First-principles data

crystal; space group; system; expt.; method; theoretical bandgap [eV]
monoclinic hexaindium heptasulfide (In6S7); P21/m; -0.75% isotropic strain within the (010) plane; unstrained In6S7 (P21/m): band gap = 0.64 eV (single crystal, electrical conductivity and Hall coefficient against temperature); r2SCAN; 0.39
rhombohedral BSiSbN4; R3; -; -; PBEsol; 2.44
monoclinic ZrTi3Si3Ge; Pm; [100], [010] shear strain component = +5.4%; -; HSE06; 0.00
monoclinic Pb6STe5; C2/m; +2% isotropic strain within the (010) plane; -; LDA; 0.43
Hf4ZrS10; C2/m; +4.5% shear strain between [010] and [001]; -; GW (G0W0@PBEsol); 1.70
monoclinic Ta2MoAl7Co; Cm; -; -; HSE06; 0.00
tetragonal BaCaPd2Si2; P4mm; cell parameters taken from BaCaNi2Si2; -; OFR2; 0.00
MnCo2InN; P4/mmm; +1.6% uniaxial strain along [001]; -; PBEsol+DMFT; 0.00
Cs2CaCu2S4; C2/m; -; -; HSE06; 0.00
tetragonal AgNa2VSe4; I-42m; -; -; N12-SX; 1.40
Mg3MoN3; Cmcm; -0.8% biaxial strain in the (001) plane; -; r2SCAN; 0.00
rhombohedral In6AlP5Sb2; R3m; +1.2% isotropic strain within the (0001) plane; -; MS-B86bl; 0.00
rhombohedral Hf2MoMn3; R-3m; -; -; vdW-DF-C09; 0.00
hexagonal Pd2BiTe; P-6m2; -; -; HISS; 0.00
hexagonal LaSH; P-6m2; pressurized to 9 GPa; -; GW (G0W0@HSE06); 3.29
In6AlSb3As4; R3m; -; -; PBEsol; 0.00
tetragonal BaAl2HfO6; I-42m; -; -; LAK; 4.00
tetragonal Al8As7Sb; I-42m; -; -; HSE06; 1.91
Sc3C2; R-3m; at 15 GPa; -; SCAN+rVV10; 0.00
tetragonal Ag6PNbS8; P-4m2; -; -; r2SCAN; 1.74
trigonal CdHgSSe; P3m1; -; -; HSE06; 0.78
orthorhombic bromine (Br); Pbcm; -; -; HSE06+D3(BJ); 2.15
C2H6Cl5SeTa; Cmc21; -1% biaxial strain in the (001) plane; -; SG4; 2.26
monoclinic Ca2SnN2; C2/m; cell parameters taken from Ca2FeN2; -; HSE06; 0.00
MoNi7; P-6m2; +0.5% biaxial strain in the (0001) plane; -; HSE06; 0.00
monoclinic NiPd4Se; C2/m; -; -; PBEsol; 0.00
alpha-cristobalite silica; -; -; SiO2 (amorphous, fused silica): band gap = 9.0 eV (298 K); HSE06; 7.37
In2Al2NAs3; Amm2; +4.5% shear strain between [100] and [001]; -; HSE06; 0.00
monoclinic Sn4SeS3Te4; Cm; -; -; HSE03; 0.00
tetragonal HfPdAg; I4mm; -; -; r2SCAN; 0.00
tetragonal FePd3; I4/mmm; -; FePd3 (Pm-3m): band gap = 0 eV (a metal, no gap); LDA; 0.00
rhombohedral Hg4SnSe5; R-3m; -; -; TASK; 0.00